r²SCAN, with independent particles predicts that γ-Ga has an imaginary refractive index k of the film at 193 nm of 2.22 and a refractive index n of the film at 193 nm of 0.24. HSE06 predicts that Ca3IrO6 (R-3) has a computed VBM–CBM gap of 2.25 eV. HSE06 gives YTi2O5 (Pmn2_1) a phonon mean free path at which the normalized cumulative κL reaches 0.5 (BTE with HSE06, T = 300 K) of 12.9 nm and a fractional four-phonon scattering rate Γ4/Γ_tot of heat-carrying phonons at room temperature from the HSE06 Boltzmann transport equation (BTE) of 5.1 %. r²SCAN predicts that Mn8H5 (P-3m1) has a site magnetic moment (max.) of 3.14 μB, a spontaneous magnetization of 0.00 T, a spin polarization ratio at the Fermi energy (absolute value) of 0.00 % and an energy gain of the FM state over the most stable alternative spin configuration of -56 meV per magnetic atom. Boltzmann equation in r²SCAN gives Hf3SnO8 (P2) (temperature: 300, grain: 1) a mean κ_lat at room temperature obtained by solving the phonon Boltzmann equation with r2SCAN force constants of 11.42 W/(m·K), a smallest eigenvalue of the κL tensor at room temperature (r2SCAN-BTE) of 8.49 W/(m·K), an anisotropy factor κ_lat(max)/κ_lat(min) at room temperature from the BTE with the r2SCAN meta-GGA of 1.55, an average frequency-normalised phonon linewidth at room temperature (Boltzmann transport, r2SCAN) of 1.28 %, a fraction of the phonon thermal conductivity carried by interband tunneling at room temperature (r2SCAN BTE) of 2.68 % and a direction-averaged κL (r2SCAN, phonon BTE, 300 K, grain size 1 nm) of 1.25 W/(m·K). r²SCANh predicts that Bi2MoO6 (Pca21) has an ε∞ of 5.48, a lowest optical phonon frequency at Γ of 37 cm⁻¹ and a highest Γ-point phonon frequency including LO–TO splitting of 973 cm⁻¹. r²SCAN predicts that Ca3MgO4 (Cmmm) has a K0 of 125 GPa. r²SCAN+U predicts that Gd2MoO6 (C2/c) has a formation energy per atom of -3.12 eV/atom. r²SCAN, with HSE06's ε∞ predicts that Sr3IrO6 (P2_1/c) has a highest Γ-point phonon frequency including LO–TO splitting of 730 cm⁻¹ and a birefringence Δn at zero frequency of 0.388. r²SCAN predicts that LaAuTl2 (I4/mmm) has a spread of SC gap Δ(k) over the FS, r2SCAN of 28 %, a ξ0 (clean limit, r2SCAN) of 194 nm, a defect-free London length λL with the r2SCAN functional of 63 nm, a λ⟨ω²⟩ (r2SCAN) of 39 meV² and an α²F-weighted log-average phonon energy from r2SCAN of 5.2 meV. r²SCAN+rVV10 gives Sc2BiTe (P63/mmc) a K0 of 68 GPa. r²SCAN+rVV10 predicts that Ga2SiSe (I-42d) has a K0 of 66 GPa. PBEsol predicts that KSmB12 (Fm-3m) has a K0 of 157 GPa. r²SCAN gives famatinite-type Cu3AsSe4 a ρph(300 K) along the best-conducting direction (r2SCAN) of 66.00 μΩ-cm. r²SCAN gives Lu4Ru7Ge6 (Im-3m) a net magnetization of 0.00 μB per atom. phonons at Γ and the response to a field (r²SCAN+rVV10) gives Cd4Te2SeS (I-42m) a low-frequency dielectric constant used as input to AMSET of 10.3 and an effective polar optical phonon energy of 25 meV. In experiments on ZnTe (F-43m), the density is 5.636 g/cm³ (cubic, single crystal, 298 K) and the cohesive energy is 109 kcal/mol. r²SCAN gives cubic ZnTe a theoretical density of 5.61 g/cc, an energy relative to the most stable decomposition products of -402 meV/atom and a cohesive energy per atom of 2.44 eV/atom. r²SCAN gives HfFeAl(011) surface (Cmcm) a work function of 3.82 eV. r²SCAN+rVV10 predicts that Ca2PCl(0001) surface (R-3m) (remark: may be polar) has a surface energy of 0.98 J/m^2. r²SCAN predicts that Ba7Al13 (P-3m1) has a hyperbolic window width ΔE of 0.00 eV, a CIELAB chroma C*ab of 2, a lightness index L* of 79, an a* (+ red, − green) of -2, a colour coordinate b* of -1 and a lowest of the three principal plasma energies of 1.44 eV. r²SCAN+D4 gives Sb2Si2Te5 (P-3m1) a formation energy per atom of 0.05 eV/atom. Experimentally, Sr2SiS4 (P21/m) has a band gap of 4.35 eV (monoclinic P21/m, powder, diffuse reflectance). HSE06 gives Sr2SiS4 (P2_1/m) a computed VBM–CBM gap of 3.95 eV. HSE06 predicts that Mg3CdS4 (Pmn2_1) has a computed direct band gap of 3.89 eV. HSE06 gives KLa2NbO6 (C2/m) a computed VBM–CBM gap of 5.31 eV.